At the PBEsol level, hexagonal Tb2O3(0001) surface (5.8 Å slab) shows a net spin moment of 2.40 Bohr magnetons per atom.
According to r2SCAN+D3(BJ), Ti2Cu3Al (P63/mmc) has a net spin moment of 0.51 Bohr magnetons per atom.
When Ni0.5Pt0.5 (alloy, Fm-3m) is measured, the saturation moment per atom is 0.22 μB (average moment per atom). At the PBEsol level, NiPt (P2/m) shows a net spin moment of 0.49 Bohr magnetons per atom.
At the r2SCAN level, a slab model of the (11-20) surface of Ir2CoAl (about 8 Å thick, with silver in place of the outermost aluminum) shows a net spin moment of 0.50 Bohr magnetons per atom.